DFT results

HfZrO₄ (HZO) [P4̄m2], P = 12 GPa
functional: PBEsol
unit-cell parameter a: 3.516 angstrom
c-axis lattice parameter: 5.032 angstrom
ρ_calc: 8.911 g cm⁻³
average distance from each atom to its closest neighbor: 2.058 angstrom
minimum distance from O to its nearest neighbors: 2.054 angstrom
longest O–neighbour distance in the first coordination sphere: 2.063 angstrom

CdFe₂O₄ (cadmium ferrite) [I4₁/amd]
functional: PBEsol
unit-cell parameter a: 6.020 angstrom
c-axis lattice parameter: 8.942 angstrom
ρ_calc: 5.905 g cm⁻³
average distance from each atom to its closest neighbor: 2.015 angstrom
measured: CdFe2O4 (spinel, Fd-3m): density = 5.76 g/cm³ (X-ray density)

rock salt yttrium mononitride [Fm3̄m]
functional: PBE
unit-cell parameter a: 4.904 angstrom
ρ_calc: 5.795 g cm⁻³
average distance from each atom to its closest neighbor: 2.452 angstrom
min. NN distance for Y: 2.452 angstrom
measured: a = 4.894 Å (B1), density = 5.9 g/cm³

MnP-type NiSi [Pnma]
functional: PBE
unit-cell parameter a: 5.200 angstrom
unit-cell edge length b: 3.334 angstrom
c-axis lattice parameter: 5.639 angstrom
ρ_calc: 5.895 g cm⁻³
average distance from each atom to its closest neighbor: 2.289 angstrom
min. NN distance for Ni: 2.289 angstrom
measured: a = 5.182, b = 3.334, c = 5.619 Å (powder X-ray diffraction, on the paper's own axes), density = 5.92 g/cm³ (orthorhombic, theoretical density)

SrV₂P₄O₁₄ [P1̄]
functional: PBEsol
unit-cell parameter a: 4.808 angstrom
unit-cell edge length b: 7.122 angstrom
c-axis lattice parameter: 7.828 angstrom
ρ_calc: 3.479 g cm⁻³
average distance from each atom to its closest neighbor: 1.615 angstrom
minimum distance from V to its nearest neighbors: 1.930 angstrom

Zn₃S₂Se [Cm]
functional: r2SCAN
unit-cell parameter a: 14.37 angstrom
unit-cell edge length b: 3.871 angstrom
c-axis lattice parameter: 9.231 angstrom
ρ_calc: 4.558 g cm⁻³
average distance from each atom to its closest neighbor: 2.351 angstrom
angle β between the conventional lattice vectors a and c: 105.7 deg

ScB₁₂ (scandium dodecaboride) [Fm3̄m]
functional: PBEsol
unit-cell parameter a: 7.370 angstrom
ρ_calc: 2.899 g cm⁻³
average distance from each atom to its closest neighbor: 1.765 angstrom
minimum distance from B to its nearest neighbors: 1.684 angstrom
longest B–neighbour distance in the first coordination sphere: 1.764 angstrom
measured: a = 7.422 Å (UB12 type, X-ray powder diffraction), density = 2.836 g/cm³ (cubic, X-ray density)

Mn₂Se₃O₈ [C2/c]
functional: PBE+U
unit-cell parameter a: 13.19 angstrom
unit-cell edge length b: 5.523 angstrom
c-axis lattice parameter: 12.07 angstrom
angle β between the conventional lattice vectors a and c: 99.90 deg

MgZnO₂ [R3m]
functional: PBEsol
unit-cell parameter a: 3.234 angstrom
c-axis lattice parameter: 15.71 angstrom
ρ_calc: 4.260 g cm⁻³
average distance from each atom to its closest neighbor: 1.969 angstrom
minimum distance from O to its nearest neighbors: 1.965 angstrom
longest O–neighbour distance in the first coordination sphere: 1.986 angstrom

PbSn4S5 [I4/mmm], -1.5% biaxial strain in the (001) plane
functional: PBEsol
unit-cell parameter a: 4.024 angstrom
c-axis lattice parameter: 28.98 angstrom
ρ_calc: 5.962 g cm⁻³
average distance from each atom to its closest neighbor: 2.839 angstrom
minimum distance from S to its nearest neighbors: 2.831 angstrom
longest S–neighbour distance in the first coordination sphere: 2.970 angstrom
measured: unstrained PbSn4S5 (montesite): density = 5.66 g/cm³ (natural, massive; species status uncertain)

HfCoGe₂Si₂ [R3m], biaxially strained by -3% in the (112̄0) plane
functional: PBE
unit-cell parameter a: 3.692 angstrom
c-axis lattice parameter: 23.53 angstrom
ρ_calc: 7.650 g cm⁻³
average distance from each atom to its closest neighbor: 2.357 angstrom
minimum distance from Si to its nearest neighbors: 2.199 angstrom
longest Si–neighbour distance in the first coordination sphere: 2.702 angstrom

antifluorite K2O [Fm-3m], +1.6% uniaxial strain along [111]
functional: PBEsol
unit-cell parameter a: 6.357 angstrom
ρ_calc: 2.436 g cm⁻³
average distance from each atom to its closest neighbor: 2.740 angstrom
minimum distance from O to its nearest neighbors: 2.740 angstrom
longest O–neighbour distance in the first coordination sphere: 2.789 angstrom
average strain perpendicular to the loading direction: -0.582 %
measured: unstrained K2O (CaF2 type, Fm-3m): density = 2.32 g/cm³; unstrained K2O (anti-fluorite, Fm-3m): a = 6.436 Å (298 K)

CaSnPbCl₆ [P312], biaxially strained by -1.2% in the (0001) plane
functional: PBEsol
unit-cell parameter a: 6.987 angstrom
c-axis lattice parameter: 6.169 angstrom
ρ_calc: 3.684 g cm⁻³
average distance from each atom to its closest neighbor: 2.758 angstrom
minimum distance from Ca to its nearest neighbors: 2.735 angstrom
longest Ca–neighbour distance in the first coordination sphere: 2.735 angstrom

Ag₂Sn₃ [P3̄m1], -1% [112̄0] uniaxial strain
functional: PBE
unit-cell parameter a: 4.673 angstrom
c-axis lattice parameter: 6.715 angstrom
ρ_calc: 7.536 g cm⁻³
average distance from each atom to its closest neighbor: 2.911 angstrom
minimum distance from Sn to its nearest neighbors: 2.893 angstrom
longest Sn–neighbour distance in the first coordination sphere: 3.667 angstrom

Ti₃VSi₄ [Pmmm], +2.4% [100] uniaxial strain
functional: PBEsol
unit-cell parameter a: 3.585 angstrom
unit-cell edge length b: 4.137 angstrom
c-axis lattice parameter: 7.462 angstrom
ρ_calc: 4.605 g cm⁻³
average distance from each atom to its closest neighbor: 2.575 angstrom
minimum distance from Si to its nearest neighbors: 2.559 angstrom

K₄Sb₂O₅ [Amm2], -2.4% [001] uniaxial strain
functional: PBE
unit-cell parameter a: 6.500 angstrom
unit-cell edge length b: 3.907 angstrom
c-axis lattice parameter: 18.47 angstrom
ρ_calc: 3.397 g cm⁻³
average distance from each atom to its closest neighbor: 2.244 angstrom
minimum distance from K to its nearest neighbors: 2.664 angstrom